{"compound": "Lu4N2O3", "space_group": "C2/m", "method": "r2SCAN", "mean distance from Lu to its 3 nearest neighbours [Å]": 2.192}
{"compound": "Ta6AlGe", "space_group": "Pm-3", "method": "LDA", "remark": "doubtful: it includes the strain energy of another functional's geometry", "formation energy [eV/atom]": -0.14}
{"compound": "TbFCl2", "space_group": "C2/c", "method": "HSE06", "largest spin moment on one atom [μB]": 5.892}
{"compound": "Cd2SSe", "space_group": "P-4m2", "method": "LDA", "volume [Å³/atom]": 25.3}
{"compound": "TaSi5Mo2Ru4", "space_group": "I4/mmm", "method": "LDA", "density of states within about 0.4 eV of the Fermi level [states/eV per atom]": 0.477}
{"compound": "AlNaAsH", "space_group": "P63mc", "system": "at 9 GPa", "method": "r2SCAN", "static dielectric constant": 8.5}
{"compound": "chalcopyrite CuGaSe2", "space_group": "I-42d", "system": "+2.25% biaxial strain in the (110) plane", "experiment": "unstrained CuGaSe2 (chalcopyrite, I-42d): highest zone-centre phonon 273 cm⁻¹ (single crystal, E mode, Raman)", "method": "LDA", "remark": "without LO-TO splitting", "highest zone-center phonon frequency [cm-1]": 242}
{"compound": "3R-niobium diselenide", "space_group": "R3m", "system": "uniaxially strained by -1% along [11-20]", "method": "optB88-vdW", "remark": "without LO-TO splitting", "highest zone-center phonon frequency [cm-1]": 273}
{"compound": "Pd2AuNi3Cr2", "space_group": "Fmmm", "method": "PBEsol", "volume [Å³/atom]": 12.9}
{"compound": "Rb2NaTiOF5", "space_group": "I4mm", "method": "PBEsol", "bulk modulus [GPa]": 43}
{"compound": "CaOBr", "space_group": "C2/m", "method": "HSE06+D3(BJ)", "calculated band gap [eV]": 4.86}
{"compound": "Ga4Zn2InMgBa2", "space_group": "C222", "system": "biaxial ε∥ = -1.5%, (001) plane", "method": "r2SCAN", "energy relative to the unstrained cell [meV/atom]": 3.484, "mean in-plane stress, positive in tension [GPa]": -1.607}
{"compound": "FeTa5", "space_group": "P4/mmm", "system": "(100) plane strained biaxially by +2.4%, remaining dimensions unchanged", "method": "PBEsol+DMFT", "largest lasting moment of a d shell in the paramagnet [μB]": 0.547, "largest instantaneous moment of a d shell [μB]": 1.867, "mass enhancement of the quasiparticles": 1.243}
{"compound": "AuNaRb3ICl2", "space_group": "Pm", "system": "under +1.5% shear between [100] and [010]", "method": "r2SCAN", "remark": "without LO-TO splitting", "highest zone-center phonon frequency [cm-1]": 151}
{"compound": "Ca4PtPd", "space_group": "C2/m", "method": "PBEsol", "calculated band gap [eV]": 0.00}
{"compound": "ordered SrGa1.5Al2.5", "space_group": "P-4m2", "method": "PBEsol", "lowest optical phonon at the zone centre (negative if imaginary) [cm⁻¹]": 46.19, "resistivity from phonons at 300 K (in the basal plane) [μΩ cm]": 16.73, "resistivity from phonons at 300 K (along c) [μΩ cm]": 72.94, "electron-phonon coupling constant λ": 0.337, "electrons' mean free path at 300 K [nm]": 10.13}
{"compound": "Al2NiMo", "space_group": "P4mm", "method": "r2SCAN", "calculated band gap [eV]": 0.00}
{"compound": "NaSbTe2", "space_group": "R-3m", "experiment": "NaSbTe2 (alloy, Fm-3m): band gap 0.47 eV", "method": "rSCAN", "calculated smallest direct gap [eV]": 1.260}
{"compound": "Tl2KRbS2", "space_group": "Pm", "method": "PBEsol", "highest zone-centre vibration of the computed cell [cm⁻¹]": 220.0, "energy of mixing from RbTlS and KTlS in the P3m1 structure [meV/atom]": 0.619}
{"compound": "GeSi4C4Sn", "space_group": "I-4", "system": "uniaxially strained by +0.75% along [001]", "method": "TASK", "calculated smallest direct gap [eV]": 1.667}
{"compound": "Ta2SrBa3O9", "space_group": "P-3m1", "method": "PBEsol", "mean electronic relative permittivity": 4.445, "long-wavelength refractive index (mean over directions)": 2.108, "birefringence (extraordinary less ordinary index)": -0.076}
{"compound": "LiSrAs", "space_group": "P63/mmc", "method": "HSE06", "calculated band gap [eV]": 1.90}
{"compound": "GaSc2YC", "space_group": "P4/mmm", "method": "vdW-DF2", "density of states within about 0.2 eV of the Fermi level [states/eV per atom]": 0.241}
{"compound": "LaCa2Se3", "space_group": "C2/m", "method": "PBEsol", "density of states within about 0.4 eV of the Fermi level [states/eV per atom]": 0.284}
{"compound": "NaGaSn", "space_group": "P63/mmc", "method": "LDA", "formation energy [eV/atom]": -0.12}
{"compound": "Cu2TiY", "space_group": "P4/mmm", "method": "PET-OMat-S (machine-learned potential)", "bulk modulus [GPa]": 88}
{"compound": "Cd2MgS3", "space_group": "P-3m1", "system": "biaxial ε∥ = -1%, (0001) plane", "method": "r2SCAN", "energy relative to the unstrained cell [meV/atom]": 2.103, "mean in-plane stress, positive in tension [GPa]": -1.551}
{"compound": "Pt2ZrMgSr", "space_group": "I-4m2", "system": "in the unit cell of SrMgTiPt2", "method": "HSE12s", "density of states within about 0.2 eV of the Fermi level [states/eV per atom]": 0.647}
{"compound": "Pb2HfBaO6", "space_group": "P4mm", "method": "r2SCAN", "remark": "without LO-TO splitting", "highest zone-center phonon frequency [cm-1]": 701}
{"compound": "AlCo3Hf2", "space_group": "Cmmm", "method": "PBEsol", "volume [Å³/atom]": 14.0}
{"compound": "Pt3PdSe4", "space_group": "C2/m", "method": "PBEsol", "density [g/cm³]": 11.29, "mean distance to the nearest neighbour [Å]": 2.542, "lattice constant a [Å]": 12.10, "lattice constant b [Å]": 3.804, "lattice constant c [Å]": 7.097, "β of the conventional cell [°]": 114.9}
{"compound": "TlAsF4", "space_group": "C2", "method": "r²SCANh", "calculated band gap [eV]": 5.56}